First-principles data

lithium niobate (space group C2/m) (ε_[010] = -0.5%, uniaxial) was studied in CHGNet 0.3.0+D3(BJ) (machine-learned potential), where its energy relative to the unstrained cell equals 0.108 meV/atom and its uniaxial stress, positive in tension equals -0.565 GPa.
Within PBEsol, Nb₂AsP (space group Cm) is found to have a volume of 16.3 Å³ per atom.
demicheleite-(Br) (bismuth sulfobromide) was studied in PBE+D3(BJ), where its volume equals 26.8 Å³ per atom. When it is measured, the volume is 26.00 Å³/atom (diffraction).
Within PBE, Na₂AgBi₃S₆ (space group C2/m) ((001) plane strained biaxially by -1%) is found to have a volume of 23.6 Å³ per atom.
rock-salt rubidium bromide was studied in PBEsol+SOC, where its computed smallest direct gap equals 4.058 eV. In experiments on it, the band gap is 7.5 eV (at an uncertain temperature).
MgZn₂O₃ (space group P6₃mc) ((101̄0) plane strained biaxially by +3%) was studied in HSE06@PBE, where its computed band gap equals 2.84 eV. Measurements on MgZn2O3 (alloy, P63mc) find a band gap of 3.99 eV (film, optical transmission).
H₄PF (space group P6₃mc) was studied in r²SCAN, where its mean electron effective mass equals 0.55 electron masses.
Within PBEsol, AgTlZn₂H₆ (space group P4/mmm) (pressurized to 5 GPa) is found to have a volume of 9.6 Å³ per atom.
Within PBEsol, KScNb₂O₆ (space group P4/mmm) (remark: doubtful: it includes the strain energy of another functional's geometry) is found to have a formation energy of -2.47 eV per atom.
NbN (space group Fm-3m) was studied in MACE-MPA-0 (machine-learned potential), where its elastic Debye temperature equals 426.6 K. Experimentally, it has a Debye temperature of 363 K (calorimetric, heat capacity).
Within LDA (VWN), tetragonal tin monoxide (-2.25% biaxial strain in (001), no Poisson relaxation) is found to have a density of states within about 0.2 eV of the Fermi level of 0.067 states/eV per atom.
Within PBE+D3(BJ), Li₂H₂OTe (space group Pm) is found to have a volume of 12.7 Å³ per atom.
TlBiSSe (space group P4/mmm) was studied in SevenNet-l3i5 (machine-learned potential), where its shear modulus (Hill average) equals 15.32 GPa, its Young's modulus (Hill average) equals 41.73 GPa, its elastic constant C11 equals 64.57 GPa, its elastic constant C12 equals 51.70 GPa, its elastic constant C13 equals 28.71 GPa and its elastic constant C33 equals 109.7 GPa.
InFeNiO₄ (space group R3m) was studied in PBE, where its formation energy equals -1.12 eV per atom.
Within PBEsol, B7N6P (space group I-4m2) (+2.25% biaxial strain in the (001) plane) is found to have a computed smallest direct gap of 1.022 eV.
CrTiCAs (space group R3m) was studied in r²SCAN, where its density of states within about 0.4 eV of the Fermi level equals 0.728 states/eV per atom.